First-principles data

When CsRbSnF6 (P-3m1) (P-3m1 order with 0% unlike pairs) is calculated with SevenNet-l3i5+D3(BJ) (machine-learned potential), the ΔE relative to the P3m1 configuration is -2.284 meV/atom. We ran PET-OMAD-S (machine-learned potential) on LaAgPb5 (P4/mmm) and found that its lowest zone-center optical phonon frequency (negative if imaginary) is 33.48 cm-1. We ran rev-vdW-DF2 on monoclinic Si2Ge2SSe7 (Cm, no. 8) (remark: doubtful) and found that its density of states within about 0.4 eV of the Fermi energy is 0.226 states/eV per atom. When rock-salt InTe (-3% uniaxial deformation along [001]) is calculated with PBE+D3(BJ) (remark: without LO-TO splitting), the maximum zone-center phonon frequency (no LO-TO splitting) is 124 cm-1. We ran PBEsol on tetragonal Cd5SeTe4 (I4/mmm, no. 139) and found that its density of states within about 0.2 eV of the Fermi energy is 0.387 states/eV per atom, its isotropic shear modulus μ (Hill approximation) is 23.55 GPa, its Young's modulus (Voigt–Reuss–Hill average) is 62.18 GPa, its elastic modulus C11 is 87.03 GPa, its elastic modulus C12 is 53.25 GPa and its elastic modulus C13 is 35.34 GPa. When LuVAs2Cl2 (Pm) is calculated with PBE+D3(BJ), the mean atomic volume is 23 A^3/atom. We ran PBEsol on orthorhombic Ga3AlAs4 (Pmm2, no. 25) (+2% equibiaxial strain in (100)) and found that its lowest zone-center optical phonon frequency (negative if imaginary) is 71.67 cm-1. We ran HSE03 on cubic Na3SbSe4 (I-43m, no. 217) (+1% equibiaxial strain in (001)) and found that its computed smallest valence-to-conduction band gap at the same k-point is 1.638 eV. We ran PBE on rhombohedral Li3CaMnN3 (R-3, no. 148) and found that its unit-cell edge length a is 5.719 Å, its c lattice constant is 18.51 Å, its ρ is 2.999 g/cc and its mean distance to the closest neighbouring atom is 1.949 Å. In the lab, it shows a = 5.744, c = 18.56 Å (single crystal, 295 K, single-crystal X-ray diffraction). We ran GW (G0W0 from PBE) on Ge3Si (R3m) and found that its computed band-gap energy is 0.9 eV. We ran PBE on LaCuMo2O6 (P4/mmm) and found that its density of states within about 0.2 eV of the Fermi energy is 0.426 states/eV per atom. When NaNbO3 (R3c) (+1.6% biaxial strain in the (0001) plane) is calculated with PBEsol, the strain energy E_s is 4.017 meV/atom and the average of the two in-plane principal stresses (tension taken as positive) is 3.568 GPa. We ran GFN1-xTB (tight binding) on WMoS3Se (P3m1) (-2.25% biaxial strain in the (0001) plane, other dimensions held) (remark: doubtful: it relaxed to a cell whose proportions differ from the given one's by over 8%) and found that its computed band-gap energy is 1.1 eV. We ran LDA on orthorhombic NbWMo2Se8 (Pmm2, no. 25) (remark: doubtful: it includes the strain energy of another functional's geometry) and found that its formation energy per atom is -0.7 eV/atom. When hexagonal ZrBeSi (P6_3/mmc, no. 194) (-1% equibiaxial strain in (11-20)) is calculated with PET-MAD-S 1.6 (machine-learned potential), the strain energy E_s is 2.581 meV/atom and the average of the two in-plane principal stresses (tension taken as positive) is -2.922 GPa. We ran PBEsol+SOC on CsCl-type TiRh and found that its density of states within about 0.2 eV of the Fermi energy is 1.405 states/eV per atom and its avg. Fermi velocity v_F is 3.427 10⁵ m/s. When zinc-blende GaN (F-43m) (on the lattice of AlN) is calculated with PBE, the ε_∞ (isotropic average) is 5.546, the static refractive index n(0) averaged over directions is 2.355 and the refractive index difference n_e − n_o is 0.000. In the lab, unstrained GaN (zincblende, F-43m) shows an electronic permittivity of 5.3 (300 K) and a refractive index of 2.25 (at 1550 nm). We ran LDA on orthorhombic TiRu2IrO8 (Cmm2, no. 35) and found that its unit-cell edge length a is 6.335 Å, its length of lattice vector b is 6.387 Å, its c lattice constant is 6.068 Å, its ρ is 7.713 g/cc and its mean distance to the closest neighbouring atom is 1.930 Å. When cubic Ge2AlTaO6 (Fm-3m, no. 225) is calculated with PBEsol, the mean atomic volume is 11 A^3/atom. When monoclinic Sn2Ge3 (Cm, no. 8) (+1.5% equibiaxial strain in (001)) is calculated with PET-MAD-S 1.6 (machine-learned potential), the strain energy E_s is 3.486 meV/atom and the average of the two in-plane principal stresses (tension taken as positive) is 1.316 GPa. When cubic TiOs (Pm-3m, no. 221) (using the HfOs cell parameters) is calculated with PBE (remark: doubtful), the avg. Fermi velocity v_F is 4.809 10⁵ m/s. We ran PBE on hexagonal Na2LiSbO4 (P-6m2, no. 187) (+0.5% equibiaxial strain in (0001)) and found that its mean atomic volume is 14 A^3/atom. We ran MS2 on monoclinic HfZrSe3Te (P2_1/m, no. 11) (remark: doubtful: it includes the strain energy of another functional's geometry) and found that its formation energy per atom is -1.3 eV/atom. We ran r2SCAN on tetragonal Sr2HfSnO6 (I4/m, no. 87) and found that its computed band-gap energy is 4.6 eV.